Simulation summary

formula; symmetry; system; observed; functional; remark; result
Ca1 Li1 Sb1; Pnma; -; -; r2SCAN; -; heat of formation -1.11 eV/atom
Si–O–Si(O) dimer capped with chlorine on the left and hydrogen on the right; -; -; -; Quantum ESPRESSO (PBE, equivalent core); -; "O 1s core-level shift -0.43 eV; Si 2p binding energy shift of the left atom 1.77 eV"
Li4 O3 Rb2; I4/mmm; -; -; r2SCAN+rVV10; -; net spin moment 0.00 Bohr magnetons per atom
HS–Si–Si(NH)–OCH3 surface dimer under −0.5% strain; -; -; -; r2SCAN ΔSCF with a full core hole; -; "O 1s core-level shift -0.14 eV; Si 2p binding energy shift of the left atom 0.55 eV"
Ba2 Sb1(110) surface; I4/mmm; -; -; RPBE; on (110), nearest to Ba; "activation barrier Ea for dissociating gaseous NH3 on the surface, calculated with the RPBE functional 0.42 eV; activation barrier Ea for NH3(ads) dissociation calculated with the RPBE functional 1.00 eV; transition-state energy ETS for dissociative adsorption of NH3 with the RPBE functional 0.42 eV; RPBE dissociative adsorption energy of NH3 (adjacent fragments) -1.52 eV"
Cu on B in CHA-type silica with 3 Ge; -; -; -; our DFT code (rVV10); -; "N2 binding energy 71.4 kJ/mol; CO2 binding energy 43.4 kJ/mol; mass per unit volume 1.91 g cm⁻³; pore limiting diameter 3.2 Å"
10 µm zinc-blende GaN layer doped at 2×10¹⁶ cm⁻³; -; -; -; Quantum ESPRESSO (PBE); -; "reverse bias at breakdown 288 V; decimal logarithm of the current density due to tunnelling at breakdown -2.77 A/cm²; electron drift velocity at the breakdown field 1.18 10⁷ cm/s"
Ca2 H13 Y3; C2/m; -; -; r2SCAN; -; volume per atom 9.9 Å³ per atom
Br6 Na3 Y1; P2_1/c; -; -; PET-MAD corrected by r2SCAN+rVV10, by classical dynamics; the mean slope of a curved Arrhenius plot; Arrhenius barrier E_act for Na diffusion at a vacancy fraction of 2% on Na sites, by MD with a DFT-corrected force field 0.76 eV
Rb3K5Nb8N16; P-1; -; -; r2SCAN; -; "crystallographic density Dx 3.98 g cm⁻³; decomposition energy ΔEd (compound minus competing phases) -1 meV per atom; atomization energy per atom 5.21 eV/atom"
ZnTe with 10^19.22 silver dopant atoms per cubic centimetre, synthesized at 1000 °C with the anion share set to 1; -; -; -; VASP (PBEsol); in holes, at the solubility limit; log10 of the maximum achievable doping in cm⁻³ 20.52
LuOs3B2; P6/mmm; -; -; r2SCAN; -; heat of formation -0.37 eV/atom
NiAs-type BaO; -; -; -; r2SCAN; -; net spin moment 0.00 Bohr magnetons per atom
MoSe2 with 10^20.51 niobium dopant atoms per cubic centimetre, synthesized at 1100 °C with the anion share set to 0.7; -; -; -; our DFT code (r2SCAN); -; "log10 of the p-type carrier density in 1/cm³ 20.51; acceptor ionisation energy 0.0840 eV; log10 of the solubility limit in cm⁻³ 21.01; dopant chemical potential relative to saturation -0.333 eV"
B1 Na1 O4 Si1; I-4; -; -; PBEsol; -; crystallographic density Dx 2.76 g cm⁻³
TaIrTe4; Pmn21; -; -; r2SCAN+rVV10; -; "exfoliation energy normalised by in-plane area 22.6 meV Å⁻²; exfoliation energy E_exf (dispersion term omitted) 5.1 meV Å⁻²"
F6 Hf1 Pd1; R-3; -; -; HSE06; -; calculated minimum direct band gap 4.43 eV
Ag1 Ba1 Sb1(001) surface; P4/nmm; -; -; r2SCAN+rVV10; -; surface formation energy 0.40 J/m^2
Σ5(310) Cu bicrystal with Zr at the boundary; -; -; -; our DFT code (PBE); -; "energy change on solute segregation -1.63 eV per solute; grain-boundary embrittlement energy E_emb -1.46 eV per solute; ΔE_seg of the most weakly bound solute -1.63 eV; expansion normal to the grain boundary 1.13 Å"
SrAgSF; P4/nmm; -; -; G0W0 from r2SCAN; -; "minimum direct gap from r²SCAN-based G₀W₀ 2.66 eV; energy of the minimum direct gap above Eg in r²SCAN-based G₀W₀ 0.00 eV"
Heusler Co2VAl; -; -; -; a learned potential, in random cells that it relaxed and DFT didn't; -; MLIP ordering energy 59 meV per atom
As1 Nd1 Ni1 P1 Ru1; P4/nmm; -; -; r2SCAN; 4f moments left out; net spin moment 0.00 Bohr magnetons per atom
As1 Hf1 Se1(111) surface; P4/nmm; -; -; r2SCAN+rVV10; -; surface formation energy 0.67 J/m^2
Bi1 F8 Tl1; P2_1; -; -; r2SCAN+rVV10; -; volume per atom 17.3 Å³ per atom
Rh-on-Ru(0001) slab (strain −0.5%, temperature 245 °C); -; -; -; RPBE; -; "d-band center -1.88 eV; minimum exchange energy with the second layer 0.41 eV; ΔE for CO adsorption -1.51 eV"
NC–Si–O–Si–OH dimers at −1% strain; -; -; -; VASP (PBE, half hole); -; "N 1s core-level shift -0.76 eV; Si 2p binding energy shift of the left atom 1.56 eV; ΔBE(Si 2p, right atom) 1.47 eV"
C1 K1 N3 Si1; Pca2_1; -; -; r2SCAN; -; volume per atom 14.5 Å³ per atom
Cd2 O3 Rb2; C2/m; -; -; r2SCAN+rVV10; -; volume per atom 19.6 Å³ per atom
Ac1 Ge2 Ni1(101) surface; Pmmn; spin-restricted; -; r2SCAN; -; work function 2.77 eV
rock-salt ThP; -; -; volume = 24.62 Å³/atom (diffraction); r2SCAN+rVV10; -; volume per atom 25.1 Å³ per atom
PbFCl-type CaHCl(001) surface; P4/nmm; -; -; r2SCAN+rVV10; -; ionization energy 6.82 eV
0.95-µm-thick GaP layer doped at 1 × 10¹⁵ cm⁻³; -; -; -; VASP (mBJ); an upper limit; decimal logarithm of the current density due to tunnelling at breakdown -20 A/cm²